{"compound": "Ni5Zn2As", "space_group": "I4/mmm", "method": "DFT-PBEsol", "elastic modulus C33 [GPa]": 238.5, "elastic modulus C44 [GPa]": 92.13, "VRH Poisson's ratio": 0.341, "longitudinal acoustic velocity (polycrystalline average) [km s⁻¹]": 5.510, "polycrystalline shear wave velocity [km s⁻¹]": 2.710, "elastic Debye temperature θ_D [K]": 403.9}
{"compound": "Cu11Sb3", "space_group": "Pm", "system": "neutral Sb vacancy (VSb) (site 1 of 3), 28-atom cell, Cu-rich", "method": "DFT-r2SCAN", "defect formation enthalpy ΔH_f [eV]": 1.58}
{"compound": "(110)-oriented Ge3Si surface", "space_group": "I-42d", "system": "15.9 Å film, hydrogen-capped", "method": "HISS", "calculated band gap E_g [eV]": 1.71}
{"compound": "CuIn6Sb2", "space_group": "P-62m", "method": "DFT-PBEsol", "DOS within ~0.2 eV of E_F [states/eV per atom]": 0.446, "elastic modulus C11 [GPa]": 62.28, "elastic modulus C12 [GPa]": 69.72, "elastic modulus C13 [GPa]": 40.76, "elastic modulus C33 [GPa]": 65.54, "elastic modulus C44 [GPa]": 10.19}
{"compound": "YbMnSb2", "space_group": "P4/nmm", "method": "DFT-r2SCAN", "length of lattice vector a [Å]": 4.313, "c lattice constant [Å]": 10.65, "lab value": "a = 4.31, c = 10.85 Å (tetragonal layered pnictide, single crystal, diffraction)"}
{"compound": "Zr4SiC2", "space_group": "Cmcm", "system": "Cl substituting for C (ClC), 1 in 8", "method": "DFT-PBEsol", "remark": "doubtful: it relaxed to a cell whose proportions differ from the given one's by over 8%", "substitution energy E_sub [eV]": -0.10}
{"compound": "Sr2BiSbO4BrCl", "space_group": "Pm", "method": "DFT-r2SCAN", "ΔH_f [eV atom⁻¹]": -2.24}
{"compound": "(11-20)-oriented InMnGaF6 surface", "space_group": "P312", "system": "10.9 Å film", "method": "DFT-HSE06", "surface formation energy [J m⁻²]": 0.31}
{"compound": "Cs2LiBi", "space_group": "Cmcm", "system": "As substituting for Bi (AsBi), 1 in 8", "method": "DFT-HSE06", "substitution energy E_sub [eV]": 0.10}
{"compound": "YScN2", "space_group": "C2", "system": "neutral Sc vacancy (VSc) (site 3 of 3), 36-atom cell", "method": "r²SCAN+D3(BJ)-ATM", "remark": "doubtful: the moment doesn't fit the electron count, so bands are partly filled on this k-mesh", "calculated largest energy gap near the Fermi level [eV]": 0.722, "calculated energy separation between the highest filled and lowest empty states [eV]": 0.000}
{"compound": "Sr3Tl6AsP5", "space_group": "Cm", "method": "DFT-r2SCAN", "average nearest-neighbor distance around As (CN = 3) [Å]": 2.778, "average nearest-neighbor distance around P (CN = 3) [Å]": 2.715}
{"compound": "(110)-oriented Zr2TaRh surface", "space_group": "P4/mmm", "system": "9.3 Å film", "method": "vdW-DF3-opt2", "DOS within ~0.2 eV of E_F [states/eV per atom]": 1.007}
{"compound": "(11-20)-oriented HgZn3S4 surface", "space_group": "P3m1", "system": "7.7 Å film", "method": "PET-OMAD-S (machine-learned potential)", "surface formation energy [J m⁻²]": 0.34}
{"compound": "La4PtSeTeS", "space_group": "Imma", "method": "DFT-HSE06", "calculated band gap E_g [eV]": 0.00}
{"compound": "(010)-oriented Ga2AlB2P5 surface", "space_group": "Cm", "system": "5.3 Å film", "method": "DFT-HSE06", "calculated band gap E_g [eV]": 0.68}
{"compound": "YAgS2", "space_group": "P3m1", "method": "SCAN+rVV10", "average volume per atom [Å³/atom]": 22.9}
{"compound": "Hf2ZrTiN4", "space_group": "P3m1", "method": "SOGGA", "DOS within ~0.2 eV of E_F [states/eV per atom]": 0.288}
{"compound": "Th2Zn17-type Y2Fe17", "system": "neutral Y vacancy (VY), 38-atom cell", "method": "DFT-r2SCAN", "average nearest-neighbor outward relaxation at the defect site [Å]": 0.000, "max. displacement of host atoms [Å]": 0.083}
{"compound": "(001)-oriented MgIn2 surface", "space_group": "C2/c", "system": "13.7 Å film", "method": "DFT-PBEsol", "work function [eV]": 3.94}
{"compound": "(100)-oriented MgLa2 surface", "space_group": "Cmcm", "system": "3.8 Å film", "method": "DFT-r2SCAN", "work function [eV]": 2.88}
{"compound": "SrLa2O4", "space_group": "Cmcm", "method": "DFT-r2SCAN", "length of lattice vector a [Å]": 3.556, "b-axis lattice constant [Å]": 11.89, "c lattice constant [Å]": 11.50}
{"compound": "(100)-oriented Na2HgSnSe4 surface", "space_group": "I-4", "system": "6.7 Å film", "method": "AM05", "calculated band gap E_g [eV]": 2.19}
{"compound": "NiMoO4", "space_group": "Cmcm", "method": "DFT-PBEsol", "bulk elastic modulus [GPa]": 75}
{"compound": "MgYbGa4", "space_group": "P-6m2", "system": "(11-20) surface, 8.7 Å film", "method": "HSE12s", "work function [eV]": 3.97}
{"compound": "In5P2As3", "space_group": "Cm", "system": "neutral antisite P on the In sublattice (PIn) (site 2 of 5), 30-atom cell, from the pure elements", "method": "DFT-r2SCAN", "remark": "doubtful", "defect formation enthalpy ΔH_f [eV]": 2.52}
{"compound": "Ba4Te3Se", "space_group": "Im-3m", "method": "PET-OMAD-S (machine-learned potential)", "elastic Debye temperature θ_D [K]": 171.6}
{"compound": "MnCo4Ni8", "space_group": "C2/m", "method": "DFT-PBEsol", "DOS within ~0.4 eV of E_F [states/eV per atom]": 1.276, "spin polarisation near the Fermi level [%]": -44.39, "polycrystalline shear modulus in the Voigt-Reuss-Hill approximation [GPa]": 111.4, "isotropic Young's modulus in the Voigt–Reuss–Hill (VRH) scheme [GPa]": 283.8, "max. atomic spin moment m_s [μ_B]": 2.832, "VRH Poisson's ratio": 0.274}
{"compound": "TiMo2Se2Te4", "space_group": "P3m1", "system": "neutral Mo vacancy (VMo) (site 2 of 2), 36-atom cell", "method": "r²SCAN+rVV10", "remark": "doubtful: the moment doesn't fit the electron count, so bands are partly filled on this k-mesh", "total spin magnetic moment of the cell [μ_B]": 0.747, "max. atomic spin moment m_s [μ_B]": 0.090}
{"compound": "(100)-oriented WRu3 surface", "space_group": "I4/mmm", "system": "9.5 Å film", "method": "HSE12", "DOS within ~0.2 eV of E_F [states/eV per atom]": 0.589}
{"compound": "In7AlAs5Sb3", "space_group": "Pm", "system": "neutral In interstitial, 32-atom cell, from the pure elements", "method": "r²SCAN+D3(BJ)-ATM", "remark": "doubtful: it includes the strain energy of another functional's geometry", "defect formation enthalpy ΔH_f [eV]": 2.47}
{"compound": "MoRu6", "system": "(001) film, about 12 Å thick ({210} on the underlying cubic axes), with Ni for the outermost Ru", "method": "N12", "work function [eV]": 4.18}
{"compound": "SbTeBr", "space_group": "C2/m", "system": "neutral Te vacancy, 36-atom cell, from the pure elements", "method": "PET-MAD-S 1.6+D3(BJ) (machine-learned potential)", "defect formation enthalpy ΔH_f [eV]": 1.39}